DFT results

Compound & Symmetry & Case & Theory & Result & experiment \\
\hline
PdSi7O16 & P1, no. 1 & intermediate pair configuration & DFT-PBEsol & calculated largest energy gap near the Fermi level 1.857 eV; calculated E_gap (HOMO-LUMO) 0.175 eV & - \\
zirconium sulfide (ZrS2) & P63mc, no. 186 & - & HSE06+D3(BJ) & calculated largest energy gap near the Fermi level 1.480 eV; calculated E_gap (HOMO-LUMO) 1.480 eV & ZrS2 (1T, P-3m1): band gap 1.7 eV \\
scandium indium gallium nitride (Sc3In2GaN6) & Amm2, no. 38 & neutral Sc vacancy (site 3 of 3), supercell of 24 atoms & N12-SX & calculated largest energy gap near the Fermi level 1.044 eV; calculated E_gap (HOMO-LUMO) 0.000 eV & - \\
kyanite (Al2SiO5) & P-1 & Ag substituting for Al (site 4 of 4), 1 in 8 & DFT-HSE06 & calculated largest energy gap near the Fermi level 3.946 eV; calculated E_gap (HOMO-LUMO) 1.679 eV; total spin moment per cell 2 μ_B; largest on-site spin moment 0.915 μ_B & undoped Al2SiO5 (kyanite, P-1): band gap 9.4 eV (300 K, normal-incidence specular reflectance) \\